Calculated properties

Ca4MgIn3 (space group R-3m), Ge substituting for In (14-fold site), 1 in 12 by r2SCAN+SOC → substitution energy 0.0 eV
Pt4GaSn (space group P4/mmm), (101) surface, 10.2 Å film by PBEsol → work function φ 5.1 eV
Cu₂SiSSe₂(100) slab (space group Cmc2₁), 11.4 Å film by MACE-MPA-0 (machine-learned potential) → surface energy 0.1 J/m²
TaTi₃Si₂Ge₂ (space group Pmm2), neutral Si vacancy (site 2 of 2), 32-atom cell, from the pure elements by PBEsol → E_form 2.4 eV
Y₂Ga₃Al₃ (space group R3̄m) by PBEsol → mean density of states in a window of roughly ±0.4 eV centred on EF 0.359 states/eV per atom, G_Hill 43.41 GPa, E_VRH 109.1 GPa, elastic stiffness c11 114.6 GPa, elastic stiffness c12 50.06 GPa, elastic stiffness c13 51.07 GPa
Y₃Si, (010)-cut slab, about 14 Å thick, with La for the outermost Y by r²SCAN → mean density of states in a window of roughly ±0.2 eV centred on EF 1.139 states/eV per atom
RuRh₅Al₆ (space group Immm), Ge atom occupying an Al lattice site (next to 6 Rh and 2 Ru), 1 in 12 by HSE06 (remark: doubtful) → mean density of states in a window of roughly ±0.4 eV centred on EF 0.160 states/eV per atom
Nb₂CN (space group Imm2) by r²SCAN → transverse acoustic velocity vT in polycrystalline form 4.740 km s⁻¹, Debye temperature derived from elastic moduli 701.2 K
MgNb₂Rh₃ (space group P4/mmm) by PET-OMAD-S (machine-learned potential) → ΔEf -0.4 eV/atom
Pt₃Bi₄Te₂ (space group P31m) by PET-OMat-S (machine-learned potential) → G_Hill 12.02 GPa, E_VRH 31.36 GPa, elastic stiffness c11 54.35 GPa, elastic stiffness c12 17.27 GPa, elastic stiffness c13 20.64 GPa, elastic stiffness c33 27.28 GPa
Ga₃AlN₄ (space group I4̄2m), neutral Ga vacancy (site 2 of 2), 32-atom cell by PBEsol (remark: doubtful: the moment doesn't fit the electron count, so bands are partly filled on this k-mesh) → calculated largest energy gap near the Fermi level 1.434 eV, calculated energy separation between the highest filled and lowest empty states 0.000 eV; vs expt.: Ga3AlN4 (alloy, P63mc): band gap = 3.95 eV (film, 106 nm, 300 K, spectroscopic ellipsometry)
Rh₄Zn₃Sb (space group I4/mmm) by LDA → mean density of states in a window of roughly ±0.4 eV centred on EF 0.284 states/eV per atom
Ta2NbC3 (space group P-3m1), neutral Nb vacancy, 48-atom cell, from the pure elements by SG4 (remark: doubtful: it includes the strain energy of another functional's geometry) → E_form 5.2 eV
Ti2Sn (space group P63/mmc), Nb substituting for Ti (14-fold site), 1 in 24 by PBEsol → mean density of states in a window of roughly ±0.4 eV centred on EF 0.900 states/eV per atom
SrRhSn (space group P4/nmm) by r2SCAN+SOC → mean density of states in a window of roughly ±0.2 eV centred on EF 0.745 states/eV per atom
BaCu₂Al(101̄0) slab (space group P6₃/mmc), 11.1 Å film by PBEsol → work function φ 2.9 eV
calcium thioaluminate (space group I422), K atom occupying a Ca lattice site, 1 in 4 by r²SCAN → cell parameter a 7.340 angstrom, lattice parameter c 5.906 angstrom, ⟨dNN⟩ (dopant site, 8-fold coordination) 3.224 angstrom, relative change in volume per atom 3.256 %
Nb4Si4Bi3Sb (space group I4mm) by r²SCAN → mean density of states in a window of roughly ±0.4 eV centred on EF 0.264 states/eV per atom, mixing energy relative to NbSiSb and NbSiBi in the P4/nmm structure 6.687 meV/atom
Ba2NiP (space group R3m), La substituting for Ba (site 2 of 2), 1 in 14 by r2SCAN+SOC → mean density of states in a window of roughly ±0.4 eV centred on EF 0.613 states/eV per atom
Ru₂Co₃NiAl₆ (space group Pmmm), Ge atom occupying an Al lattice site (next to 6 Al, 4 Co, 2 Ni and 2 Ru), 1 in 12 by HSE06 (remark: doubtful: it includes the strain energy of another functional's geometry) → substitution energy 0.9 eV
BaScCuTe₃(110) slab (space group P2₁/m), 7.6 Å film by HISS+SOC (remark: doubtful: it includes the strain energy of another functional's geometry) → surface energy 0.4 J/m²
YPtCuGa₂ (space group P4/nmm), Pd atom occupying a Pt lattice site, 1 in 6 by r²SCAN → substitution energy 0.6 eV
Sc3Zn8Al (space group R3m), Si substituting for Al, 1 in 4 by PBEsol (remark: doubtful) → substitution energy 0.5 eV
PbSn₅Te₆ (space group C2/m) by r²SCAN → calculated minimum vertical band gap 0.253 eV
Cd₃Hg₂ZnTe₆ (space group P1) by PBEsol → cell parameter a 4.539 angstrom, b 9.100 angstrom, lattice parameter c 10.15 angstrom
Hf₂AlN (space group R3̄m) by optB86b-vdW → mean density of states in a window of roughly ±0.4 eV centred on EF 0.350 states/eV per atom
HfZrN2 (space group P-6m2), neutral Hf vacancy, 48-atom cell, from the pure elements by r²SCAN → E_form 3.9 eV
hexagonal yttrium sesquioxide(101̄1) slab (space group P3̄m1), 22.1 Å film by PBEsol → VBM depth below vacuum 1.9 eV
IrIn₂, (110)-cut slab, about 9 Å thick by r²SCAN → work function φ 4.4 eV
Cs₂MgCl₄(100) slab (space group I4/mmm), 7.6 Å film by N12-SX → conduction band minimum below the vacuum level 1.4 eV
SrCa₂Pd₂(100) slab (space group P4/mbm), 15.8 Å film by r²SCAN → work function φ 2.9 eV
Ba₈Rh₃Ag (space group R3̄m), neutral Rh vacancy, 24-atom cell, from the pure elements by HSE06 (remark: doubtful: it includes the strain energy of another functional's geometry) → E_form 0.4 eV